Q: What does r²SCAN give for the V-Ni-Ir compound V6NiIr (space group #200)?
A: The atomic volume is 13.0 Å³/atom.

Q: What does r²SCAN+U give for Tl3CuMn2Cl9 (thallium copper manganese chloride) (space group #12)?
A: The atomic volume is 24.6 Å³/atom.

Task: estimate the r²SCAN+rVV10 result for Cl10Cs4OOs2 (space group #61).
Answer: atomic volume 29.2 Å³/atom

Task: estimate the r²SCAN+rVV10 result for Sc6SnSb5 (scandium tin antimonide) (space group #12).
Answer: atomic volume 25.2 Å³/atom

Q: What does r²SCAN+rVV10 give for C12H11F3N6 (space group #2)?
A: The atomic volume is 10.3 Å³/atom.

Task: estimate the r²SCAN+rVV10 result for Cs3Er2I9 (cesium erbium iodide) (space group #194).
Answer: atomic volume 44.9 Å³/atom
In the lab, it shows a volume of 46.21 Å³/atom (diffraction).

Task: estimate the r²SCAN result for BKO8P2Ra (space group #9).
Answer: atomic volume 14.7 Å³/atom

Q: What does r²SCAN give for KCu3F8 (space group C2/m)?
A: The atomic volume is 12.5 Å³/atom.

Task: estimate the r²SCAN result for Cs4PuF7 (cesium plutonium fluoride) (space group #12).
Answer: atomic volume 26.8 Å³/atom

Q: What does r²SCAN give for the Pa-Pt-Al compound PaPt2Al (space group #194)?
A: The atomic volume is 18.9 Å³/atom.

Task: estimate the r²SCAN result for Ba2Zr2O5 (barium zirconium oxide) (space group #74).
Answer: atomic volume 16.6 Å³/atom

Task: estimate the r²SCAN result for Y8CuSe7 (yttrium copper selenide) (space group #225).
Answer: atomic volume 24.1 Å³/atom

Task: estimate the r²SCAN result for Ta2NiB2 (space group P4/mbm).
Answer: atomic volume 11.1 Å³/atom

Task: estimate the r²SCAN result for the Mg-Pd-Ga compound Mg6Pd2Ga (space group #71).
Answer: atomic volume 19.3 Å³/atom

Task: estimate the r²SCAN result for La2NiN (lanthanum nickel nitride) (space group #63).
Answer: atomic volume 20.5 Å³/atom

Task: estimate the r²SCAN result for the Ti-Ga-Al compound Ti4GaAl3 (space group #47).
Answer: atomic volume 15.9 Å³/atom